DFT results

Compound	Symmetry	Case	expt.	Functional	Result
spinel CdGa2O4	Fd-3m	-	-	G0W0 from r2SCAN (with r2SCAN's spin-orbit coupling added)	calculated least direct gap by G0W0 with spin-orbit coupling 3.93 eV; calculated excess of the least direct gap over the band gap by G0W0 with spin-orbit coupling 0.12 eV
Ni5 O16 P4	P-1	-	-	DFT (r2SCAN)	magnetic moment 0.00 μB/atom
Cu3Au-type TaIr3(111)	-	-	-	RPBE	adsorption energy of O by RPBE -0.38 eV; adsorption energy of N by RPBE -0.46 eV; adsorption energy of N less that of O by RPBE -0.086 eV
Sn8O8(SO4)7(SeO4)	C2	-	-	r2SCANh	calculated band gap 4.56 eV
Nb5 Se2(001)	I4/mmm	-	-	rev-vdW-DF2	work function 4.29 eV
Ca2Mg2Ga15	R-3m	-	-	DFT (r2SCAN)	formation energy -0.15 eV/atom
Sc2S3	Fddd	Mg on Sc's site	-	r2SCAN, against HSE06's band edges	defect's donor level, below the conduction-band bottom 1.80 eV; defect's deepest level, from the nearer band edge 0.20 eV; defect's acceptor level, above the valence-band top 0.20 eV
NaAg7Cd4Si4S16	P1	-	-	r2SCANh	magnetic moment 0.00 μB/atom
Ba1 O6 Ta2	P-31m	-	-	DFT (r2SCAN)	volume 15.7 Å³/atom
chalcopyrite BeGeP2	-	-	-	HSE06+D3	magnetic moment 0.00 μB/atom
Sc3GaN	Pm-3m	-	-	r2SCAN+rVV10	shear modulus 97 GPa; Young's modulus 230 GPa
CuHf4N3	R-3m	neutral N vacancy	-	DFT (r2SCAN)	change of the net moment by a vacancy 0.00 μB
B2 Cr1	R-3m	-	B2 Cr1 (P6/mmm): bulk modulus = 230 GPa (powder, high-pressure X-ray diffraction)	DFT (r2SCAN)	bulk modulus 281 GPa
Ag8 Cd4 Ge3 Pd1 Se4 Te12(001)	Cm	-	-	r2SCAN+rVV10	surface energy 0.38 J/m2
HgSb2	P-3m1	interstitial Cl	-	r2SCAN+rVV10	change of the cell's net moment with one Cl atom added 0.00 μB
Ag1 Al1 S1 Te1(20-1)	Cc	-	-	DFT (r2SCAN)	surface energy 0.40 J/m2